PBE gives SnSi2Ge3 [C2] a lattice constant a of 5.791 Å, a lattice constant b of 17.50 Å, a lattice constant c of 4.088 Å, a density of 4.446 g/cm³, a mean distance to the nearest neighbour of 2.480 Å and a mean distance from Sn to its 4 nearest neighbours of 2.608 Å.

Measurements on InPd2Sr2 (C2/c) find a volume of 25.54 Å³/atom (diffraction). LDA predicts that InPd2Sr2 [#15] has a volume of 23.9 Å³ per atom.

vdW-DF-cx predicts that a neutral Al-on-Pt antisite in PtInAl [F-43m] (24-atom cell, from the pure elements) (remark: doubtful: it includes the strain energy of another functional's geometry) has a defect formation energy of 1.98 eV.

SCAN gives a neutral missing Nb atom (next to 2 C and 4 N) in Nb4TiCN4 [#12] (30 atoms per supercell, pure elements as reference) (remark: doubtful: it includes the strain energy of another functional's geometry) a defect formation energy of 1.08 eV.